Calculated properties

Calculations on orthorhombic In4PtIrBa2 (Amm2, no. 38) (+2% [010] uniaxial strain, lateral dimensions fixed) with vdW-DF-C09 yield a calculated band gap Eg of 0.00 eV. Calculations on hexagonal Zr6GeSi (P-6m2, no. 187) with r²SCAN yield an E_f of -0.38 eV/atom. Calculations on DyIBr (P21/m) (on the lattice of LaIBr) with TM yield a net magnetization of 1.44 μB per atom. Calculations on monoclinic Co2Zr8N (C2/m, no. 12) with PBEsol (remark: doubtful: the average over energy may be far from the value at the Fermi level itself, and can even change the other way) yield a DOS within ~0.4 eV of EF of 0.929 states/eV per atom. With HSE06, we obtain for Rb2MoBr6 (Fm-3m) a calculated band gap Eg of 0.00 eV. With r²SCAN, we obtain for monoclinic Sr4Ba2N3H3 (C2/m, no. 12) a CBM effective mass of 0.59 mₑ. With r²SCAN, we obtain for Cu6Ge (R-3m) (at 4 GPa) a DOS within ~0.2 eV of EF of 0.270 states/eV per atom. Calculations on orthorhombic Ge4SSeTe2 (Fmm2, no. 42) with r²SCAN yield an E_f of -0.06 eV/atom. Calculations on cubic Y4P3Bi (Pm-3m, no. 221) with LDA yield a bulk modulus of 87 GPa. With TM, we obtain for rhombohedral PtBaGe2 (R-3m, no. 166) (remark: doubtful: it includes the strain energy of another functional's geometry) an E_f of -0.73 eV/atom. With HSE12, we obtain for rhombohedral CaSrS2O8 (R-3, no. 148) (+1.6% [0001] uniaxial strain, lateral dimensions fixed) a calculated minimum direct band gap of 8.502 eV. As measured, unstrained FeAl (Pm-3m) has an ordered moment of 0 μB (for Fe). With r²SCAN, we obtain for B2 iron monoaluminide (+0.8% biaxial strain parallel to (111)) (remark: doubtful: the cell's symmetry or starting geometry may have kept it from a lower structure) a DOS within ~0.2 eV of EF of 0.810 states/eV per atom, a mean Fermi speed of 4.107 10⁵ m/s, a spin polarisation near the Fermi level of -61.29 %, a max. atomic spin moment ms of 2.198 Bohr magnetons, a strain energy per atom of -19.84 meV per atom and a mean in-plane normal stress in the tension-positive convention of -4.856 GPa. Calculations on Ti4Mn3Ru (Pmmm) with PBEsol yield a net magnetization of 0.20 μB per atom. With SevenNet-l3i5 (machine-learned potential), we obtain for orthorhombic NpLi3O4 (Fmmm, no. 69) a bulk modulus of 87 GPa. With LDA, we obtain for Hf2TiSiO8 (Cmm2) a mh* (harmonic average over directions) of 2.208 mₑ. Calculations on Ti2PtPdGa2 (P-6m2) with OFR2 yield an E_f of -0.75 eV/atom. Calculations on BaSnBi2 (Cmcm) (+3% biaxial strain in the (100) plane) with TM yield a DOS within ~0.2 eV of EF of 0.508 states/eV per atom. Calculations on rhombohedral Cu5AgCo (R3m, no. 160) with PBEsol yield an E_f of 0.13 eV/atom. With N12, we obtain for rhombohedral MoTa4Te10 (R3m, no. 160) a DOS within ~0.4 eV of EF of 0.595 states/eV per atom. Calculations on orthorhombic Pb3Zr3C4Ge2 (Pmm2, no. 25) with HSE06 (remark: doubtful: it includes the strain energy of another functional's geometry) yield an E_f of 0.73 eV/atom. With LDA, we obtain for monoclinic CuOF (C2/m, no. 12) a net magnetization of 0.00 μB per atom. With PBEsol, we obtain for rhombohedral CoFe4Ge2 (R-3m, no. 166) a DOS within ~0.2 eV of EF of 0.524 states/eV per atom, a spin polarisation near the Fermi level of 19.85 % and a max. atomic spin moment ms of 2.291 Bohr magnetons. Experimentally, BaTiO3 (P4mm) at ambient pressure has an electron mass of 6.5 m_e. Calculations on cubic BTO (P = 4 GPa) with optB88-vdW yield a CBM effective mass of 0.57 mₑ. With MS-PBEl, we obtain for trigonal Hf2ZrSe6 (P-31m, no. 162) a calculated minimum direct band gap of 1.456 eV. With r2SCAN+D3(BJ), we obtain for C14H4Te12 (P-1) (at 3 GPa) a length of lattice vector a of 6.515 Å, a unit-cell parameter b of 6.659 Å, a cell parameter along the c axis of 13.63 Å, a calculated density of 5.197 g/cm³, a mean nearest-neighbor separation of 1.572 Å and a smallest first-neighbour distance of hydrogen of 1.086 Å. Calculations on cubic SrBaLiO6At (F-43m, no. 216) with PBEsol yield a Poisson's ratio (Voigt–Reuss–Hill average) of 0.258, a polycrystalline longitudinal sound velocity of 4.785 km/s, a polycrystalline transverse sound velocity of 2.733 km/s and a θD from the mean sound velocity of 378.8 K. With SevenNet-l3i5 (machine-learned potential), we obtain for Sc3TiO (Pm-3m) (remark: not the ground state) an E_f of -1.15 eV/atom. With r2SCAN+rVV10, we obtain for tetragonal MoW6Ta (P4/mmm, no. 123) a DOS within ~0.2 eV of EF of 0.347 states/eV per atom. With r2SCAN+rVV10, we obtain for monoclinic CrBiI6 (C2, no. 5) a CBM effective mass of 1.44 mₑ. Calculations on USb2 (P4/nmm) (+1.5% uniaxial strain along [110]) with HSE06 yield a net magnetization of 0.00 μB per atom. Calculations on rhombohedral Co3NbSi4 (R3, no. 146) with HISS yield a mean atomic volume of 12.0 Å3/atom. Calculations on Sn2SiGeO8 (I-4m2) with HSE06 yield an E_f of -1.88 eV/atom.